First-principles data

formula	space group	system	method	result	experiment
rocksalt barium telluride	Fm-3m	(110) plane strained biaxially by +1.5%	PET-OMat-S (machine-learned potential)	average volume per atom 45.4 A^3/atom	unstrained BaTe (Fm-3m): volume 42.62 Å³/atom (diffraction)
As3Cl4PTe4	P3m1	-	GLLB-SC	calculated bandgap energy 1.85 eV	-